Calculated properties

CHGNet 0.3.0 (machine-learned potential) gives L12 PdAu₃ a cell volume per atom of 17 Å^3/atom. PET-OMat-S (machine-learned potential) gives rock-salt ZnO (space group Fm3̄m) (remark: without LO-TO splitting) a highest phonon wavenumber at q = 0 (without LO–TO splitting) of 211 1/cm. In experiments on ZnO (P63mc), the highest zone-centre phonon is 551.7 cm⁻¹ (single crystal, 10 K, inelastic neutron scattering). DFT-r2SCAN predicts that ordered Ga₀.₅Al₀.₅P₀.₂₅As₀.₇₅ (space group Cm) (+2% [100] uniaxial strain) (remark: doubtful) has a CBM effective mass of 0.11 m0. PBE+U gives KV₃F₁₀ (space group P6₃mc) a calculated band gap on the k-point mesh, which may exceed the true gap (0 if below 0.1 eV) of 2.56 eV. RPBE gives VSiC₂ (space group P3m1) (remark: doubtful: it includes the strain energy of another functional's geometry) an enthalpy of formation of 0.1 eV/atom. DFT-PBEsol gives cubic CsSnBr₃ (remark: doubtful: the gap is so narrow that the bands may be inverted) a CBM effective mass of 0.06 m0. PBE+D3(BJ) predicts that Re2Mo2S7Se (space group P3m1) has a DOS within ~0.4 eV of E_F of 0.455 states/eV per atom. DFT-PBE gives a sheet of WTeSe (+2.25% biaxial strain in its plane) a strain energy E_s of 12.47 meV/atom and a mean in-plane stress (σ_xx + σ_yy)/2 (negative in compression) of 2.528 N/m. MACE-MPA-0 (machine-learned potential) gives In2GeSiO7 (space group Cm) (+1.6% biaxial strain in the (001) plane) a strain energy E_s of 3.351 meV/atom and a mean in-plane stress σ_∥ (positive = tensile) of 2.589 GPa. HSEsol gives SiGe₁₁ (space group P3m1) (remark: doubtful: the step to a band edge, which was taken from another method's bands, may not hold here) a calculated band gap E_g of 0.2 eV. DFT-r2SCAN gives GeSe (space group Fm3̄m) (lattice fixed to that of SnSe) a Poisson's ratio from the Hill-averaged bulk and shear moduli of 0.070, a longitudinal acoustic velocity (polycrystalline average) of 3.668 km/s, a transverse sound velocity v_t of the polycrystalline aggregate of 2.494 km/s and a θ_D from the mean sound velocity of 269.2 K. DFT (LDA) predicts that BIn₂N₃ (space group P3m1) has a CBM effective mass of 0.09 m0. SevenNet-l3i5 (machine-learned potential) predicts that La₂NClI₂ (space group P4̄m2) has an enthalpy of formation of -1.4 eV/atom. DFT-PBEsol predicts that SnSi₂O₆ (space group C2) has a θ_D from the mean sound velocity of 340.6 K. DFT-PBE predicts that Ta₂O₅ (space group Pmmn) (under biaxial strain of +2.25% in the (001) plane, other dimensions fixed) has a calculated band gap E_g of 1.9 eV. In the lab, unstrained Ta2O5 (phase not stated) shows a band gap of 4.0 eV. PBE+D3 predicts that ZnSiO3 (space group Cm) (-2% uniaxial strain along [001]) has a CBM effective mass of 0.31 m0.